Calculated properties

Within optB88-vdW, CsH₂I (space group Pmmn) is found to have a formation enthalpy of -0.95 eV/atom.
VHf₂S₂Se₄ (space group P3m1) was studied in rVV10, where its formation enthalpy equals -1.14 eV/atom.
ordered In₀.₂₅Al₀.₇₅As₀.₅Sb₀.₅ (space group R3m) (+1.5% biaxial strain in the (0001) plane) was studied in DD-r2SCANH, where its computed E_g^dir equals 1.193 eV.
In experiments on Ti4S5 (P63/mmc), the density is 3.93 g/cm³ (X-ray density, X-ray powder diffraction). Ti₄S₅ (space group I4/m) was studied in DFT (r2SCAN), where its density ρ equals 3.943 g/cm³, its avg. NN distance r_NN equals 2.414 Å, its length of lattice vector a equals 7.744 Å, its unit-cell edge length c equals 4.940 Å and its average distance from the S site to its first coordination shell equals 2.464 Å.
Measurements on TlCuSe2 (I-42d) find a volume of 24.81 Å³/atom (diffraction). Within PET-OMAD-S (machine-learned potential), chalcopyrite TlCuSe₂ is found to have a volume of 25.1 Å^3/atom.
Within hybrid DFT (HSE06), RhTi₂ (space group I4/mmm) (-1.2% biaxial strain in the (001) plane) is found to have a volume of 14.9 Å^3/atom.
Within PET-OMat-S+D3(BJ) (machine-learned potential), VTlK₂Se₄ (space group I-42m) is found to have a formation enthalpy of -0.85 eV/atom.
IrCo₃Nb₄ (space group I4/mmm) (-4.5% uniaxial strain along [110]) was studied in DFT-LDA, where its volume equals 13.8 Å^3/atom.
Within rMS-RPBEl, AlNiHf₄ (space group I422) is found to have a formation enthalpy of -0.25 eV/atom.
Ga₂Al₂SiO₈ (space group C2/m) was studied in r2SCAN+D3(BJ)-ATM (remark: doubtful: it includes the strain energy of another functional's geometry), where its formation enthalpy equals -2.75 eV/atom.
AlZr₂C MAX phase (space group P6₃/mmc) was studied in r2SCAN+SOC, where its density of states within about 0.2 eV of the Fermi energy equals 0.304 states/eV per atom.
ordered Ba₁.₅Sr₀.₅ZnAsSb (space group Pm) was studied in MACE-MPA-0 (machine-learned potential), where its volume equals 35.0 Å^3/atom.
Within DFT (PBEsol), SnMn₄Mg (space group F-43m) is found to have a density of states within about 0.2 eV of the Fermi energy of 1.289 states/eV per atom, a polycrystalline shear modulus in the Voigt-Reuss-Hill approximation of 72.25 GPa, a Young's modulus (Voigt–Reuss–Hill average) of 192.3 GPa, an elastic tensor component C11 of 269.6 GPa, an elastic tensor component C12 of 149.8 GPa and an elastic tensor component C44 of 81.91 GPa.
Within hybrid DFT (HSE06), ordered PbSe₀.₅Te₀.₅ (space group Pmm2) (remark: without LO-TO splitting) is found to have a highest phonon wavenumber at q = 0 (without LO–TO splitting) of 94 cm-1.
N₂H₈AtCl (space group F-43m) (at 1.5 GPa) was studied in DFT (r2SCAN) (remark: without LO-TO splitting), where its highest phonon wavenumber at q = 0 (without LO–TO splitting) equals 3270 cm-1.
Hg2SnSiAs4 (space group I-4) was studied in HISS, where its volume equals 25.5 Å^3/atom.
Within DFT (PBEsol), Pd₃Mg₂Sb (space group P-3m1) is found to have an elastic tensor component C33 of 203.2 GPa, an elastic tensor component C44 of 31.77 GPa, a Drude plasma energy ħω_p averaged over directions of 5.748 eV, a ħω_p,ab of 5.710 eV, a free-carrier plasma energy in the c direction of 5.823 eV and a directionally averaged resistivity–mean free path product of 11.79 10⁻¹⁶ Ω m².
ZnBe₃SeTe₃ (space group Pm) (+2% biaxial strain in the (100) plane, other dimensions held) was studied in DFT (r2SCAN) (remark: without LO-TO splitting), where its highest phonon wavenumber at q = 0 (without LO–TO splitting) equals 497 cm-1.
Within DFT (r2SCAN), alpha-SnS (space group Pnma) (+1% biaxial strain in the (100) plane) (remark: without LO-TO splitting) is found to have a highest phonon wavenumber at q = 0 (without LO–TO splitting) of 297 cm-1.
Ga₃NiSr (space group I4mm) was studied in hybrid DFT (HSE06), where its frequency of the lowest Γ-point optical mode (negative values denote imaginary frequencies) equals 92.75 cm-1.
Ni₂MoTi₃ (space group P4/mmm) was studied in PET-OMat-S (machine-learned potential), where its elastic tensor component C44 equals 36.70 GPa, its Hill-averaged Poisson ratio equals 0.367, its isotropic aggregate V_P equals 5.589 km/s, its v_t (polycrystal) equals 2.560 km/s and its Debye temperature from elastic wave velocities equals 353.2 K.
Experimentally, MgGeO3 (phase not stated) has a formation enthalpy of -1208.3 kJ/mol, or -2.5046 eV/atom (298 K). ilmenite-type MgGeO₃ was studied in rev-vdW-DF2, where its formation enthalpy equals -2.35 eV/atom.
SnTi₂PbO₆ (space group Amm2) (+3.6% biaxial strain in the (001) plane) was studied in DFT (r2SCAN) (remark: doubtful: two programs disagree under PBEsol), where its unit-cell edge length c equals 8.456 Å.
Within DFT (PBEsol), Ga5N4Sb (space group Imm2) is found to have a bulk modulus K of 121 GPa.
ordered Al₀.₃₇₅Ga₀.₆₂₅P₀.₃₇₅As₀.₅Sb₀.₁₂₅ (space group Pm) was studied in hybrid DFT (HSE06), where its largest normal-mode wavenumber at the simulation cell's Brillouin-zone center equals 446.4 cm-1 and its energy of mixing ΔE_mix (reference states: Ga₈P₃As₄Sb and Al₈P₃As₄Sb, both in space group Pm) equals 7.295 meV atom⁻¹.
Within SCAN, ordered MoS₀.₇₅Se₀.₂₅Te (space group P3m1) (+0.8% biaxial strain in the (0001) plane) is found to have a computed band gap of 0.00 eV.
Within hybrid DFT (HSE06), Cd2Hg2ZnS5 (space group R3m) (-1.5% biaxial strain in the (0001) plane) is found to have a volume of 24.1 Å^3/atom.
SnFeMnTa (space group F-43m) was studied in hybrid DFT (HSE06), where its average electron effective mass equals 0.34 m₀.
Within MACE-MPA-0 (machine-learned potential), Ta₂AlLaO₈ (space group Imm2) is found to have a frequency of the lowest Γ-point optical mode (negative values denote imaginary frequencies) of 57.66 cm-1.
Experiment gives LiO (P63/mmc) a highest zone-centre phonon of 790 cm⁻¹ (powder, Raman). hexagonal LiO (space group P6₃/mmc) was studied in r2SCAN+D3(BJ)-ATM (remark: without LO-TO splitting), where its highest phonon wavenumber at q = 0 (without LO–TO splitting) equals 842 cm-1.
ordered Mg₀.₇₅Zn₀.₂₅O (space group Cmmm) (+2.4% biaxial strain in the (001) plane) was studied in DFT (r2SCAN), where its length of lattice vector a equals 6.102 Å, its b lattice parameter equals 8.633 Å, its unit-cell edge length c equals 2.950 Å, its density ρ equals 4.323 g/cm³, its avg. NN distance r_NN equals 2.117 Å and its minimum first-shell distance around Mg equals 2.100 Å.
Within DFT (PBEsol), AgLuSrSe₃ (space group Cmcm) is found to have a v_t (polycrystal) of 1.767 km/s and a Debye temperature from elastic wave velocities of 203.9 K.